Calculated properties

According to MS2, orthorhombic GeS in Pnma (+1.8% shear strain between [100] and [010]) has a calculated smallest direct gap of 1.278 eV. As measured, unstrained GeS (Pnma) has a smallest direct gap of 1.59 eV (single crystal, 295 K, photoreflectance). According to HSE, Pb2MgCdSn2Se6 in C2 (-1% biaxial strain in the (010) plane) has a volume of 26 Å³ per atom. At the GGA-PBEsol level, the Pt-Ni-Ag compound Pt4NiAg in P4/mmm (spins ferromagnetic) shows a density of states within about 0.4 eV of the Fermi level of 1.211 states/eV per atom, a spin polarisation near the Fermi level of -13.78 % and a largest spin moment on one atom of 0.697 μB. At the GGA-PBEsol level, scandium telluride (ScTe4) in P4/mcc shows a calculated band gap of 0.0 eV. According to r²SCAN, δ-TaN (at 7.5 GPa) has a calculated band gap of 0.0 eV. Experimentally, TaN (NaCl type, Fm-3m) at ambient pressure has a band gap of 0 eV (a metal, no gap). According to LDA, nickel cadmium fluoride (NiCdF6) in R-3 has a calculated smallest direct gap of 1.329 eV. According to GGA-PBEsol, K3SiCl7 in P4/mbm (remark: doubtful) has a hole mass (harmonic mean over directions) of 1.500 m_e. According to HSE, CoPTe in P213 has a calculated band gap of 1.2 eV. At the r²SCAN level, CuInSiTe4 in I-4 shows an elastic constant C13 of 27.21 GPa, an elastic constant C33 of 45.32 GPa, an elastic constant C44 of 26.40 GPa, a Poisson's ratio (Hill average) of 0.266, a longitudinal speed of sound in a polycrystal of 3.205 km/s and a transverse speed of sound in a polycrystal of 1.809 km/s. At the PBE0 level, LiAlSiGeO6 in P2 (+1% biaxial strain in the (010) plane, other dimensions held) shows a calculated band gap of 6.9 eV. According to HSE12, BaCaAl4Se4Te4 in C222 has an onset of strong absorption (10 per μm) of 4.053 eV, a reflectance at 589 nm of 17.88 %, a refractive index at 589 nm of 2.466, an extinction coefficient at 589 nm of 0.000, a refractive index at 193 nm of 2.357 and an extinction coefficient at 193 nm of 2.182. According to PET-OMAD-S (machine-learned potential), Nb6C5N in P-31m (-1% biaxial strain in the (0001) plane) has an energy relative to the unstrained cell of 4.130 meV/atom and a mean in-plane stress, positive in tension of -6.181 GPa. At the HSE level, yttrium ruthenium boride (YRu3B2) in P6/mmm shows a formation energy of -0.6 eV per atom. At the LDA level, the Ag-Al compound Ag2Al5 in C2/m shows a calculated band gap of 0.0 eV. According to GGA-PBEsol, cobalt platinum palladium silicide (CoPtPdSi3) in P4mm has a formation energy of -0.4 eV per atom. According to r²SCAN, silver aluminum selenide (AgAlSe2) in Cm has a density of 4.850 g/cm³ and a mean distance to the nearest neighbour of 2.414 Å. In experiments on AgAlSe2 (chalcopyrite, I-42d), the density is 5.07 g/cm³ (X-ray). According to GAM, the Al-Nb-Mo compound AlNb4Mo5 in P4/mmm has a volume of 17 Å³ per atom. According to LDA, calcium iridium oxide (CaIrO3) in P6322 (at 2 GPa) has a volume of 13 Å³ per atom. As measured, CaIrO3 (Cmcm) at ambient pressure has a volume of 11.34 Å³/atom (diffraction). According to optB88-vdW, TiMoCN in P4/mmm has a volume of 10 Å³ per atom. At the GGA-PBEsol level, ScAsS2 in C2/c shows a formation energy of -1.0 eV per atom. According to LDA (VWN), the Co-Zn-Ga compound Co9ZnGa2 in P4/mmm (on the lattice of Cu9ZnGa2) has a calculated band gap of 0.0 eV. According to HSE, Ga2Se2Te in I41md (+1.5% biaxial strain in the (001) plane, other dimensions held) has an electron effective mass of 0.19 electron masses. At the HSE06+D3(BJ) level, C24H12B2N4S4 in P-1 shows a calculated band gap of 1.3 eV. According to PET-OMat-S (machine-learned potential), Ti5MoSi2 in P-4m2 (remark: without LO-TO splitting) has a highest zone-center phonon of 324 cm⁻¹. At the HSE level, Mg2Cu4SiGeS6Se2 in Cm (at 5 GPa) shows a calculated band gap of 2.3 eV. At the PBEsol+D3 level, CdClI in P2/m shows a calculated band gap of 2.4 eV. According to GGA-PBEsol, MgLi2SiS4 in P1 has a formation energy of -1.1 eV per atom. According to GGA-PBEsol, sodium zinc arsenide (NaZn4As3) in R-3m has a volume of 20 Å³ per atom. Experiment gives it a volume of 20.61 Å³/atom (200 K, diffraction). According to LDA, the Fe-Pt-Zn compound FePt2Zn in P4/mmm (-1.2% biaxial strain in the (001) plane) has a density of states within about 0.2 eV of the Fermi level of 0.507 states/eV per atom, a mean Fermi velocity of 5.480 10⁵ m/s, a spin polarisation near the Fermi level of -31.13 %, a largest spin moment on one atom of 2.739 μB, an orbital moment of the most magnetic element of 0.093 μB and an energy relative to the unstrained cell of 3.395 meV/atom. According to MACE-MPA-0 (machine-learned potential), CsGeO6Br in P312 has a shear modulus (Hill average) of 15.55 GPa, a Young's modulus (Hill average) of 41.83 GPa, an elastic constant C11 of 120.5 GPa, an elastic constant C12 of 65.55 GPa, an elastic constant C13 of 9.12 GPa and an elastic constant C33 of 54.48 GPa. At the GFN1-xTB (tight binding) level, B6As5Sb in Pm shows a lowest optical phonon at the zone centre (negative if imaginary) of 92.32 cm⁻¹. According to MS-B86bl, Ti3NbCN2 in Imm2 (on the lattice of Hf3NbCN2) has a density of states within about 0.2 eV of the Fermi level of 0.591 states/eV per atom.